DFT results

AgAl$_{2}$S$_{3}$I (Cm, #8) was studied in GGA-PBEsol, where its heat of formation equals -0.84 eV atom⁻¹. tricopper silicide (Cmmm, #65) was studied in BEEF-vdW, where its heat of formation equals 0.03 eV atom⁻¹. Experiment gives Cu3Si (phase not stated) a formation enthalpy of -13.6 kJ/mol. Within HSE, IrAl (P4/mmm) (remark: doubtful: it includes the strain energy of another functional's geometry) is found to have a heat of formation of -1.16 eV atom⁻¹. Measurements on IrAl (Pm-3m) find a formation enthalpy of -185 kJ/mol (give or take 0.018, by direct synthesis calorimetry). Within r²SCAN, YZr$_{2}$N$_{3}$ (I4/mmm, #139) is found to have a heat of formation of -1.93 eV atom⁻¹. Ti$_{2}$Te (P6$_{3}$/mmc, #194) was studied in optB86b-vdW, where its heat of formation equals -0.30 eV atom⁻¹. YRuIrSi2 (I-4m2) was studied in PET-OMat-S (machine-learned potential), where its heat of formation equals -1.03 eV atom⁻¹. ScAlN$_{2}$ (Pmm2, #25) was studied in PET-OMat-S (machine-learned potential), where its heat of formation equals -1.51 eV atom⁻¹. Mg$_{2}$RhAl$_{2}$In (C2/m, #12) was studied in LDA, where its heat of formation equals -0.32 eV atom⁻¹. Within GGA-PBEsol, Li$_{4}$CuNI$_{2}$ (Immm, #71) is found to have a heat of formation of -0.83 eV atom⁻¹. HfV3B8 (P6/mmm) was studied in HSE (remark: doubtful: it includes the strain energy of another functional's geometry), where its heat of formation equals -0.85 eV atom⁻¹. zinc-blende aluminum arsenide (F$\bar{4}$3m, #216) was studied in RPA@r2SCAN, where its heat of formation equals -0.67 eV atom⁻¹. Experiment gives AlAs (F-43m) a formation enthalpy of -0.61 eV/atom (298 K, thermochemical tables). Within optB86b-vdW, Sr$_{2}$CaMoO$_{6}$ (C2/m, #12) (remark: doubtful: it includes the strain energy of another functional's geometry) is found to have a heat of formation of -2.95 eV atom⁻¹. InAlPSb (R3m, #160) was studied in HSE, where its heat of formation equals -0.28 eV atom⁻¹. Within r²SCAN, LaCuGe$_{2}$Si (I4mm, #107) is found to have a heat of formation of -0.44 eV atom⁻¹. Within HSE, MoZr$_{2}$TiN$_{4}$ (Cmmm, #65) is found to have a heat of formation of -1.41 eV atom⁻¹. Within GGA-PBEsol, Ga$_{7}$AlN$_{5}$As$_{3}$ (P3m1, #156) is found to have a heat of formation of -0.24 eV atom⁻¹. Ta$_{4}$WNb (P4/mmm, #123) was studied in HSE (remark: doubtful: it includes the strain energy of another functional's geometry), where its heat of formation equals -0.04 eV atom⁻¹. ScTiAl$_{4}$ (F$\bar{4}$3m, #216) was studied in HSE, where its heat of formation equals -0.43 eV atom⁻¹. Sr$_{3}$Sc$_{2}$O$_{7}$ (I4/mmm, #139) was studied in HSE, where its heat of formation equals -2.72 eV atom⁻¹. AgSiP (R3m, #160) was studied in GGA-PBEsol, where its heat of formation equals -0.03 eV atom⁻¹. Within r²SCAN, SrHfN2 (P4/nmm) is found to have a heat of formation of -1.62 eV atom⁻¹. MgHg2Zn3Te6 (P3m1) was studied in r2SCAN+D3(BJ)-ATM, where its heat of formation equals -0.47 eV atom⁻¹. ZrPt$_{2}$In (Pmmm, #47) was studied in GGA-PBEsol, where its heat of formation equals -0.77 eV atom⁻¹. Within rev-vdW-DF2, In4NAs2Sb (I-4) (remark: doubtful: it includes the strain energy of another functional's geometry) is found to have a heat of formation of 0.00 eV atom⁻¹.